Hg₂Zn₃SeTe₄ (Imm2) by Stillinger-Weber (force field) => mean atomic volume 29.2 Å3/atom
CoAg₂Sn₂ (P6̄m2) by PBEsol => mean atomic volume 18.3 Å3/atom
rutile SnO₂ (P4₂/mnm) by WC => mean atomic volume 12.6 Å3/atom [experiment: volume = 11.91 Å³/atom (diffraction)]
β-Ag₂Te (P2₁/c) by PBEsol => mean atomic volume 21.8 Å3/atom [experiment: volume = 22.56 Å³/atom (297 K, diffraction)]
Cs₂GeCl₆ (Fm3̄m) by PET-MAD-S 1.6 (machine-learned potential) => mean atomic volume 30.5 Å3/atom [experiment: volume = 29.56 Å³/atom (diffraction)]
double perovskite LiLa₂RuO₆ by PBE (remark: not the ground state) => mean atomic volume 12.6 Å3/atom [experiment: volume = 12.20 Å³/atom (diffraction)]
AlSb by PBE => mean atomic volume 30.1 Å3/atom [experiment: volume = 28.86 Å³/atom (diffraction)]
Bi₂Sb₂Se₃Te₃ (Cm) by PET-MAD-S 1.6+D3(BJ) (machine-learned potential) => mean atomic volume 30.8 Å3/atom